Simulation summary

With r²SCAN, we obtain for Cu1 Ge1 P3 Si1 (space group Cm) a bulk modulus of 98 GPa.

Calculations on Au2 Hg1 S1 Se3 Sn1 (space group Cm) with r2SCAN+rVV10 yield a net magnetic moment of 0.00 μB per atom.

Calculations on Ga1 Hf1 Ir1 (space group Pnma) with r²SCAN yield a shear modulus of 31 GPa and a Young's modulus of 87 GPa.

Calculations on Ag6 Pd1 (space group R-3m) with r²SCAN yield a formation energy of -0.01 eV per atom.

Calculations on Cs2 F6 Hf1 (space group P-3m1) with r²SCAN yield a volume of 19.6 Å³ per atom. As measured, it has a volume of 19.65 Å³/atom (diffraction).

Calculations on Hf2O(PO4)2 (space group Cmce) with r²SCAN yield a net magnetic moment of 0.00 μB per atom.

Calculations on the (112) surface of HfTaPd6 (space group P4/mmm) with r²SCAN yield a surface energy of 1.93 J/m².

With vdW-DF-cx, we obtain for Pb1 Se1 Si4 Te4 (space group R3m) a net magnetic moment of 0.00 μB per atom.

Calculations on Ag1 N2 Sb1 (space group I-42d) with r²SCAN yield a net magnetic moment of 0.00 μB per atom.

With a fit to the RPA's screening (on r2SCAN's bands), we obtain for Ca18 Hg1 O27 Sr8 (space group R-3m) an inverse range of the screening of 1.39 Å⁻¹.

Calculations on Bi1 Se2 (space group C2/m) with HSE yield a calculated band gap of 1.12 eV.

Calculations on the (1 1 1) facet of Al16 Hf6 Os7 (space group Fm-3m) with r²SCAN yield a surface energy of 2.00 J/m².

Calculations on the (4 1 1) facet of Ba4 Hf3 O12 Ti1 (space group Im-3m) with r2SCAN+rVV10 yield a surface energy of 1.51 J/m².

Calculations on Ag1 In1 S2 (space group P3m1) with r²SCAN yield a formation energy of -0.55 eV per atom.

Calculations on zircon-type YAsO<sub>4</sub> (space group I4<sub>1</sub>/amd) with HSE yield a volume of 13.1 Å³ per atom. When it is measured, the volume is 12.40 Å³/atom (diffraction).

With PBE0, we obtain for La1 Mg8 O32 P8 Sr3 (space group P3) (remark: the magnetic order is undecided) a largest atomic moment of 0.08 μB and a magnetisation of 0.02 T.

Calculations on FeCo5 (space group P-3m1) with r²SCAN yield a bulk modulus of 204 GPa.

With r²SCAN, we obtain for Nb5 Ni4 P4 (space group I4/m) a formation energy of -0.93 eV per atom.

With HSE06 with spin-orbit coupling, we obtain for K1 O2 Sb1 (space group C2/c) an excess of the least direct gap over the band gap by HSE06 with spin-orbit coupling of 0.00 eV and a narrowing of HSE06's band gap by spin-orbit coupling of 0.00 eV.

With HSE, we obtain for cubic Mg<sub>2</sub>Ge a calculated least direct gap of 1.75 eV and a calculated band gap with spin-orbit coupling of 0.44 eV. Experiment gives it a smallest direct gap of 1.64 eV and a band gap of 0.54 eV (antifluorite, 298 K, indirect).

With r²SCAN, we obtain for Ag2 B1 Ga1 O4 (space group I-4) a calculated band gap of 0.91 eV.

With r²SCAN, we obtain for the (110) surface of SrCaAl4 (space group F-43m) a surface energy of 0.94 J/m².

Calculations on LaAu11Zn (space group C2/m) with r²SCAN yield a net magnetic moment of 0.00 μB per atom.

With GGA-PBEsol, we obtain for Cu1 Ga16 Pb7 Se16 Te16 (space group C2) a volume of 28.2 Å³ per atom.